r2SCAN gives monoclinic YAgW₂O₈ in C2/m a calculated Eg^dir of 3.35 eV and a bandgap calculated with spin–orbit coupling (SOC) of 3.23 eV.
r2SCAN predicts that hexagonal Ca₆CoN₅ in P6₃/mcm has a calculated Eg^dir of 0.90 eV.
r2SCAN+rVV10 predicts that AgInGeTe4 in I-4 has a calculated Eg^dir of 1.06 eV and a bandgap calculated with spin–orbit coupling (SOC) of 0.69 eV.
r2SCAN gives EuTaO4 in C2/c a calculated Eg^dir of 0.66 eV and a bandgap calculated with spin–orbit coupling (SOC) of 0.55 eV.
r2SCAN predicts that triclinic Sr₃Ge₂B₆O₁₆ in P-1 has a calculated Eg^dir of 5.49 eV.
r2SCAN gives trigonal Li₂SiF₆ in P321 a calculated Eg^dir of 9.58 eV.
r2SCAN gives hexagonal Bi₃(TeO₆)(BO₃) in P6₃ a calculated Eg^dir of 3.43 eV and a bandgap calculated with spin–orbit coupling (SOC) of 2.88 eV.
r2SCAN predicts that trigonal YSc₂N₃ in P-3m1 has a calculated Eg^dir of 1.12 eV.
r2SCAN+rVV10 predicts that monoclinic AgInTeSe in Cc has a calculated Eg^dir of 0.44 eV and a bandgap calculated with spin–orbit coupling (SOC) of 0.34 eV.
r2SCAN+rVV10 gives TmAgTe2 in P-421m (remark: 4f levels left out) a calculated Eg^dir of 1.09 eV, a bandgap calculated with spin–orbit coupling (SOC) of 0.98 eV and a calculated lowest direct energy gap with spin–orbit effects of 1.02 eV.
r2SCAN predicts that cubic Dy₂O₃ (remark: 4f levels left out) has a calculated Eg^dir of 4.52 eV. In the lab, Dy2O3 (Ia-3) shows a band gap of 5.0 eV.
r2SCAN+rVV10 gives CuCrP2Se6 in C2 a calculated Eg^dir of 0.83 eV.
r2SCAN predicts that tetragonal Li₂PbGeS₄ in I-42m has a calculated Eg^dir of 2.69 eV and a bandgap calculated with spin–orbit coupling (SOC) of 1.75 eV. When it is measured, the band gap is 2.41 eV (tetragonal).
r2SCAN+U predicts that Sr2Fe2O5 in Ima2 has a calculated Eg^dir of 2.30 eV. Measurements on Sr2Fe2O5 (Ima2) find a band gap of 2.0 eV (film, optical transmission edge).
r2SCAN predicts that Ca2NH in Fd-3m has a calculated Eg^dir of 1.96 eV.
r2SCAN gives orthorhombic Ga₅P₃Se₂S in Pmm2 a calculated Eg^dir of 1.85 eV.
r2SCAN predicts that rhombohedral LiBiF₆ in R-3 has a calculated Eg^dir of 3.76 eV and a bandgap calculated with spin–orbit coupling (SOC) of 3.77 eV.
r2SCAN+rVV10 gives orthorhombic In₂Se₃ in Imm2 a calculated Eg^dir of 0.70 eV. In experiments on In2Se3 (phase not stated), the smallest direct gap is 1.42 eV (direct).
r2SCAN+rVV10 predicts that tetragonal Ag₃Hg₂In₃Te₈ in P-4 has a calculated Eg^dir of 0.27 eV and a bandgap calculated with spin–orbit coupling (SOC) of 0.07 eV.
r2SCAN+rVV10 gives orthorhombic Sr₂SnS₄ in Ama2 a calculated Eg^dir of 3.03 eV and a bandgap calculated with spin–orbit coupling (SOC) of 3.01 eV.
r2SCAN predicts that monoclinic TlCu(SeO₄)(OH) in P2₁/m has a calculated Eg^dir of 1.63 eV and a bandgap calculated with spin–orbit coupling (SOC) of 1.55 eV.
r2SCAN predicts that triclinic SrBi₂B₄O₁₀ in P-1 has a calculated Eg^dir of 4.19 eV and a bandgap calculated with spin–orbit coupling (SOC) of 3.59 eV.
r2SCAN predicts that trigonal Ba₃ZnTa₂O₉ in P-3m1 has a calculated Eg^dir of 4.16 eV and a bandgap calculated with spin–orbit coupling (SOC) of 3.87 eV.
r2SCAN+rVV10 gives trigonal W₂MoSe₆ in P3m1 a calculated Eg^dir of 1.34 eV and a bandgap calculated with spin–orbit coupling (SOC) of 1.05 eV.
r2SCAN+U predicts that AgFeV2O7 in P-1 has a calculated Eg^dir of 1.69 eV.
r2SCAN predicts that La2Si4CN6 in Pnma has a calculated Eg^dir of 2.74 eV.
r2SCAN predicts that KNaTeO3·3H2O in P31c has a calculated Eg^dir of 4.58 eV and a bandgap calculated with spin–orbit coupling (SOC) of 4.54 eV.
r2SCAN+U gives Rb2NaCoF6 in Immm a calculated Eg^dir of 2.48 eV.
r2SCAN+rVV10 gives orthorhombic Ba₂MgAsP in Cmc2₁ a calculated Eg^dir of 1.29 eV.
r2SCAN+rVV10 gives β-KBiSe₂ a calculated Eg^dir of 1.79 eV and a bandgap calculated with spin–orbit coupling (SOC) of 0.94 eV. Measurements on KBiSe2 (R-3m) find a band gap of 1.09 eV (powder, diffuse reflectance). Measurements on KBiSe2 (alloy, Fm-3m) find a band gap of 0.84 eV (diffuse reflectance).
r2SCAN predicts that monoclinic Sr₂Mg₂P₃ in C2/m has a calculated Eg^dir of 0.87 eV.
r2SCAN gives Sr2InOsO6 in P21/c a calculated Eg^dir of 1.34 eV and a bandgap calculated with spin–orbit coupling (SOC) of 1.12 eV.